Calculated properties

NaCl-type LiBr / rev-vdW-DF2 / TO phonon at Γ: 168 cm⁻¹ [expt.: zone-centre TO phonon 170.9 cm⁻¹ (300 K)]
La2Ti2O7 [P2_1] / B3LYP / calculated band gap: 4.92 eV [expt.: optical gap 4.0 eV]
matlockite-type BaClF [P4/nmm] / rev-vdW-DF2 / isotropic shear modulus: 20.8 GPa / isotropic Young's modulus: 54.3 GPa / isotropic Poisson's ratio: 0.306 / elastic constant C11: 75.9 GPa / elastic constant C12: 26.7 GPa / elastic constant C13: 36.9 GPa [expt.: C11 71.9 GPa (sound velocities), C12 28.2 GPa (sound velocities), C13 31.9 GPa (sound velocities)]
cubic double perovskite Ba2MgWO6 / DFT (PBEsol) (remark: the highest of several) / LO phonon at Γ: 703 cm⁻¹